Simulation summary

DFT-HSE06 predicts that rhombohedral double perovskite Ba$_{2}$BiSbO$_{6}$ has a cell volume per atom of 15.6 Å^3/atom. In experiments on it, the volume is 15.66 Å³/atom (diffraction).
DFT-HSE06 predicts that Zr$_{6}$Ga$_{2}$P (#189) has a cell volume per atom of 19.9 Å^3/atom.
DFT-r2SCAN predicts that Mg4S3Te (R3m) has a cell volume per atom of 25.2 Å^3/atom.
MACE-MPA-0 (machine-learned potential) gives Ba2HgO3 (R-3m) a cell volume per atom of 23.4 Å^3/atom.